In experiments on KVO3 (Pbcm), the band gap is 3.1 eV (powder, 295 K, diffuse reflectance).
Task: estimate the B3LYP result for KVO3 (space group Pbcm).
Answer: calculated smallest direct band-gap energy E_g,dir 4.99 eV

Task: estimate the AM05 result for CeRu4P12 (space group Im-3).
Answer: enthalpy of formation -0.77 eV atom⁻¹